Computed values

hauerite (manganese disulfide) | AM05 | Mn spin magnetic moment m$_{s}$ 1.02 μB; vs expt.: ordered moment = 5 μB (pyrite, for Mn)
cubic perovskite thallium manganese chloride [Pm$\bar{3}$m] | r2SCAN+rVV10 | Mn spin magnetic moment m$_{s}$ 4.34 μB; vs expt.: TlMnCl3 (phase not stated): ordered moment = 4.7 μB (for Mn, 4.2 K, neutron diffraction)
Heusler Mn2VAl [Fm-3m] | optB86b-vdW | Mn spin magnetic moment m$_{s}$ 1.33 μB | V spin magnetic moment m$_{s}$ 0.68 μB; vs expt.: ordered moment = 1.5 μB (for Mn, give or take 0.3, by neutron diffraction), ordered moment = 0.9 μB (for V, by neutron diffraction)
rutile manganese(II) fluoride [P4$_{2}$/mnm] | revTPSS | Mn spin magnetic moment m$_{s}$ 4.18 μB; vs expt.: ordered moment = 5 μB (rutile, for Mn)
YMnO3 [P63cm] | RPBE | Mn spin magnetic moment m$_{s}$ 3.11 μB; vs expt.: ordered moment = 2.9 μB (hexagonal, for Mn, 30 K, neutron powder diffraction)
galaxite (manganese aluminate) | RPBE | Mn spin magnetic moment m$_{s}$ 3.92 μB; vs expt.: ordered moment = 3.91 μB (cubic, for Mn, 4.2 K)
ZnMn$_{2}$As$_{2}$ [P$\bar{3}$m1] | MS2 | Mn spin magnetic moment m$_{s}$ 3.70 μB
MnPb$_{2}$O$_{4}$ [P$\bar{4}$2$_{1}$c] | PBEsol | Mn spin magnetic moment m$_{s}$ 2.29 μB
rock-salt manganese(II) oxide [Fm$\bar{3}$m], after r2SCAN+U structural relaxation | PBEsol with its own U and V | Mn spin magnetic moment m$_{s}$ 4.26 μB; vs expt.: ordered moment = 5 μB (for Mn, neutron diffraction)
MnNa$_{2}$Ge$_{2}$Se$_{6}$ [I4/mcm] | BEEF-vdW | Mn spin magnetic moment m$_{s}$ 4.24 μB
monoclinic bismuth manganite [C2/c] | PBE | Mn spin magnetic moment m$_{s}$ 3.38 μB; vs expt.: BiMnO3 (monoclinic perovskite, C2): ordered moment = 3.2 μB (for Mn, 20 K, neutron powder diffraction)
perovskite rubidium manganese fluoride | PBEsol | Mn spin magnetic moment m$_{s}$ 4.09 μB
Heusler-type trimanganese silicide | HSE06+D3 | Mn spin magnetic moment m$_{s}$ 4.09 μB; vs expt.: ordered moment = 0.19 μB (single crystal, for Mn, single-crystal neutron diffraction)
iseite (Mo$_{3}$Mn$_{2}$O$_{8}$) | SCAN | Mn spin magnetic moment m$_{s}$ 4.06 μB | Mo spin magnetic moment m$_{s}$ 0.01 μB; vs expt.: ordered moment = 4.2 μB (for Mn, with the two Mn sites' moments constrained to be equal, at 2 K, by neutron diffraction, on a powder)
alpha-manganese sulfide | revPBE+D3 (remark: D3 may have made this false) | Mn spin magnetic moment m$_{s}$ 4.00 μB; vs expt.: ordered moment = 5 μB (α, for Mn, 4.2 K)
Mn2O3 [Pbca] | HSE06 | Mn spin magnetic moment m$_{s}$ 3.37 μB; vs expt.: ordered moment = 4.2 μB (for Mn, 2 K, neutron powder diffraction)